Relaxed structures from a DFT study of In2O3 (Ia-3) with Ce on 6.25% of the In sites (1.9×10²¹ cm⁻³); periodic array of neutral dopants, site beside 6 O, at the undoped r2SCAN lattice

They can include metastable forms, forms that only their symmetry keeps from distorting, and reference structures, such as a clean host or a free molecule. Many lattices were held, and may come from another functional.

A doped cell (CeIn15O24, net moment 0.7 μB), relaxed in r2SCAN on the undoped crystal's lattice:
{"group": "C2", "cell": {"a": 14.364, "b": 10.157, "c": 10.157, "beta": 135.0}, "sites": [["Ce", "2a", 0, 0.9684, 0], ["In", "2a", 0, 0.4664, 0], ["In", "2b", 0, 0.0333, 0.5], ["In", "2b", 0, 0.533, 0.5], ["In", "4c", 0.0328, 0.2535, 0.7802], ["In", "4c", 0.0353, 0.7473, 0.2878], ["In", "4c", 0.2462, 0.5022, 0.9655], ["In", "4c", 0.2468, 0.7541, 0.749], ["In", "4c", 0.2476, 0.247, 0.7484], ["In", "4c", 0.2478, 0.4994, 0.4623], ["O", "4c", 0.1089, 0.6188, 0.2037], ["O", "4c", 0.1089, 0.8821, 0.5134], ["O", "4c", 0.1099, 0.382, 0.7046], ["O", "4c", 0.115, 0.1262, 0.014], ["O", "4c", 0.1156, 0.6531, 0.7543], ["O", "4c", 0.1176, 0.1528, 0.4764], ["O", "4c", 0.1181, 0.3448, 0.2569], ["O", "4c", 0.1245, 0.8418, 0.9748], ["O", "4c", 0.1528, 0.3936, 0.0216], ["O", "4c", 0.1532, 0.1089, 0.7845], ["O", "4c", 0.1571, 0.6089, 0.5264], ["O", "4c", 0.1616, 0.8835, 0.2979]]}

A doped cell (CeIn15O24, net moment 0.7 μB), relaxed in r2SCAN on the undoped crystal's lattice:
{"group": "R-3", "cell": {"a": 14.364, "c": 8.796}, "sites": [["Ce", "3a", 0, 0, 0], ["In", "9e", 0, 0.5, 0], ["In", "18f", 0.009, 0.7675, 0.0248], ["In", "18f", 0.0731, 0.1793, 0.6412], ["O", "18f", 0.0018, 0.7283, 0.266], ["O", "18f", 0.0092, 0.4829, 0.7568], ["O", "18f", 0.0639, 0.1628, 0.3895], ["O", "18f", 0.0756, 0.9106, 0.8792]]}
